First-principles data

CaC2-II(010) surface, 6.1 Å thick film; PET-OMat-S (machine-learned potential); surface energy σ: 0.89 J/m2
SnS (space group Pnma), (010) surface, 4.0 Å film; HSE06; calculated band gap: 1.83 eV [measured: bulk SnS (Pnma): band gap 1.01 eV (powder, diffuse reflectance spectroscopy)]
1T-PtSe2; PBE+D3(BJ); unit-cell parameter a: 3.772 Å; lattice constant c: 4.818 Å; ρ_calc: 9.877 g/cc; average distance from each atom to its closest neighbor: 2.526 Å; average spacing between neighboring layers: 4.818 Å [measured: a = 3.724, c = 5.062 Å (trigonal, C6), density 9.53 g/cm³]
Pb2TeSe (space group P4/mmm, tetragonal); PET-MAD-S 1.6 (machine-learned potential); ΔH_mix relative to PbSe (Fm-3m) and PbTe (Fm-3m): 36.66 meV per atom
yttrium aluminum indium nitride (Y2Al3In3N8) (space group Cmm2, orthorhombic); optB88-vdW (remark: doubtful: it includes the strain energy of another functional's geometry); ΔHf: -0.96 eV per atom
NbC, (001) film, about 9 Å thick, with In for the outermost Nb; PBEsol; mean density of states in a window of roughly ±0.2 eV centred on EF: 0.324 states/eV per atom
hafnium titanium oxide (HfTiO4) (space group P21, monoclinic), (100) surface plane, 9.7 Å thick film; AM05; ionization energy: 7.14 eV
intermetallic Mo2Co2Ni(110) surface (space group I4/mmm, tetragonal), 7.4 Å thick film; LDA; total magnetic moment per atom: 0.43 μB/atom
halite (NaCl), (110) surface plane, 9.9 Å thick film; PBE; conduction band minimum below the vacuum level: 1.88 eV [measured: NaCl (rock salt, Fm-3m): electron affinity 0.5 eV (single crystal, from lowering of Na work function at Na colloids in NaCl, photoconductivity versus photoemission threshold)]
intermetallic Ti2TaCo9 (space group P4/mmm, tetragonal); PET-OMat-S (machine-learned potential); K0: 195 GPa
tungsten zirconium silicide (WZrSi2) (space group Pmc21, orthorhombic); PBE; mean density of states in a window of roughly ±0.2 eV centred on EF: 0.682 states/eV per atom
ruthenium bromide (RuBr3) (space group P63/mcm, hexagonal), neutral missing Ru atom, (0001)-oriented, in-plane biaxial strain of +1.2%, supercell size 24 atoms; r²SCAN+rVV10 (remark: doubtful); mean density of states in a window of roughly ±0.4 eV centred on EF: 0.841 states/eV per atom
LaBC (space group I4mm, tetragonal), Ba atom occupying a La lattice site, 1 out of 8; r2SCAN; mean density of states in a window of roughly ±0.4 eV centred on EF: 0.369 states/eV per atom
tetragonal Fe2As (space group P4/nmm, tetragonal); PBE; mean density of states in a window of roughly ±0.4 eV centred on EF: 0.981 states/eV per atom; spin polarization near the Fermi level: -53.69 %; largest on-site spin moment: 2.499 μ_B [measured: ordered moment 2.05 μB (for Fe, 290 K, Fe II site)]
SnSSe (space group Cm, monoclinic), ultrathin sheet, 2 layers thick; HSE06 (remark: doubtful); ionization energy: 6.58 eV
hafnium tantalum niobium carbide (Hf3TaNb2C6) (space group P-3m1, trigonal); PBEsol; mean density of states in a window of roughly ±0.4 eV centred on EF: 0.298 states/eV per atom
lithium palladium hydride (Li2PdH4) (space group I4/mmm, tetragonal), (101) surface plane, 14.7 Å thick film; SCAN; conduction band minimum below the vacuum level: 3.73 eV
Ga3Al5N8 (space group Cm), Ge substituting for Ga (site 1 of 3), 1 in 6; PBEsol (remark: doubtful: it includes the strain energy of another functional's geometry); substitution energy: 2.80 eV
B32 LiZn; SCAN; mean density of states in a window of roughly ±0.2 eV centred on EF: 0.289 states/eV per atom; average electron speed at the Fermi level: 10.69 10⁵ m/s
Cd5S3Se2(11-20) surface (space group R3m, rhombohedral), 4.3 Å thick film; revPBE+D3; calculated direct band gap: 2.332 eV
GaAl2P2As (space group Imm2), (010) surface, 11.7 Å film; PBE (remark: doubtful: it includes the strain energy of another functional's geometry); surface energy σ: 0.92 J/m2
Zn2AsBr (space group R3m), (11-20) surface, 4.0 Å film; HSE06; calculated direct band gap: 3.618 eV
ZrO2 (space group P42/nmc), (101) surface, 5.9 Å film; HSE06@PBE; calculated band gap: 5.72 eV [measured: bulk ZrO2 (tetragonal, P42/nmc): band gap 5.8 eV]
MnBi2Te4 (space group R-3m), sheet, 1 layer; PBE+D3(BJ); ionization energy: 4.67 eV